DFT results

1. BaHBrCl [Pm, no. 6], -0.5% biaxial strain parallel to (001): r2SCAN+D4 lowest optical phonon at the zone centre (negative if imaginary) 47.72 cm⁻¹, mean electronic relative permittivity 3.019, long-wavelength refractive index (mean over directions) 1.738
2. Rh$_{3}$NiAl$_{4}$ [P4/mmm, no. 123]: DFT-PBEsol lowest optical phonon at the zone centre (negative if imaginary) 98.11 cm⁻¹, resistivity from phonons at 300 K (in the basal plane) 8.626 μΩ cm, resistivity from phonons at 300 K (along c) 11.93 μΩ cm, electron-phonon coupling constant λ 0.277, electrons' mean free path at 300 K 25.77 nm
3. GaSbSSe$_{3}$ [P1, no. 1]: PBE0 lowest optical phonon at the zone centre (negative if imaginary) 46.11 cm⁻¹
4. zinc blende BP, under uniaxial strain of -2.4% in the [001] direction: AM05 (remark: without LO-TO splitting) highest zone-center phonon 825 cm⁻¹; vs lab value: unstrained BP (zinc blende, F-43m): highest zone-centre phonon 794 cm⁻¹ (300 K, Raman scattering)
5. AgIn2AsTe2 [I-4m2]: DFT-PBEsol shear modulus (Hill average) 16.98 GPa, Young's modulus (Hill average) 45.54 GPa, elastic constant C11 74.25 GPa, elastic constant C12 28.42 GPa, elastic constant C13 40.58 GPa, elastic constant C33 62.88 GPa
6. chalcopyrite MgSiAs2 [I-42d], +1.5% biaxial strain in the (001) plane: r2SCAN+D3(BJ) volume 23.2 Å³ per atom
7. TiIrRuSn [I$\bar{4}$m2, no. 119]: DFT-r2SCAN volume 15.6 Å³ per atom
8. ordered Mo$_{0.5}$W$_{2.5}$Pt [C2/m, no. 12]: r2SCAN+SOC (remark: doubtful: it includes the strain energy of another functional's geometry) energy of mixing from Mo3Pt and W3Pt in the P2/m structure 7.430 meV/atom